Task: estimate the vdW-DF-cx result for apatite pentacalcium fluoride triphosphate.
Answer: isotropic modulus of rigidity 41.5 GPa, polycrystalline Young's modulus E 108 GPa, orientation-averaged Poisson's ratio 0.300, elastic stiffness c11 145 GPa, elastic stiffness c12 45.8 GPa and elastic stiffness c13 63.7 GPa
In the lab, Ca5(PO4)3F (P63/m) shows a shear modulus of 46.6 GPa (fluorapatite), a Young's modulus of 120 GPa (apatite, powder, natural mineral, isotropic compact, extrapolated from high pressure to full density, ultrasonic wave propagation), a Poisson's ratio of 0.27 (fluorapatite, isotropic polycrystalline average), a C11 of 150.5 GPa (fluoroapatite, single crystal), a C12 of 45 GPa (apatite) and a C13 of 63.1 GPa (by ultrasound, on a single crystal).

Q: What does r2SCAN+rVV10 give for fcc calcium metal [Fm-3m]?
A: The isotropic modulus of rigidity is 9.08 GPa, the polycrystalline Young's modulus E is 23.3 GPa, the orientation-averaged Poisson's ratio is 0.284, the elastic stiffness c11 is 22.8 GPa, the elastic stiffness c12 is 15.6 GPa and the elastic stiffness c13 is 15.6 GPa.
In experiments on Ca (Fm-3m), the shear modulus is 7.35 GPa, the Young's modulus is 19.6 GPa (α (Cu type, fcc), 348 K), the Poisson's ratio is 0.305, the C11 is 27.8 GPa (inelastic neutron scattering) and the C12 is 16 GPa (single crystal).

Q: What does PBE0 give for bixbyite scandium(III) oxide?
A: The isotropic modulus of rigidity is 89.4 GPa, the polycrystalline Young's modulus E is 231 GPa, the orientation-averaged Poisson's ratio is 0.291, the elastic stiffness c11 is 293 GPa, the elastic stiffness c12 is 129 GPa and the elastic stiffness c13 is 129 GPa.
Experimentally, it has a shear modulus of 90.5 GPa (on a polycrystal), a Young's modulus of 225 GPa (ceramic) and a Poisson's ratio of 0.288 (polycrystal, 99.8% dense, ultrasonic pulse-echo).

Q: What does DFT (r2SCAN) give for rock salt lithium fluoride?
A: The isotropic modulus of rigidity is 57.8 GPa, the polycrystalline Young's modulus E is 139 GPa, the orientation-averaged Poisson's ratio is 0.202, the elastic stiffness c11 is 139 GPa, the elastic stiffness c12 is 46.9 GPa and the elastic stiffness c13 is 46.9 GPa.
Experimentally, it has a shear modulus of 48 GPa (cubic, polycrystal, 293 K), a Young's modulus of 91 GPa, a Poisson's ratio of 0.216 (NaCl structure, polycrystal, 298 K, Voigt-Reuss-Hill average of single-crystal constants, from single-crystal elastic constants), a C11 of 111 GPa (cubic, single crystal, 298 K) and a C12 of 42 GPa (cubic, single crystal, 298 K).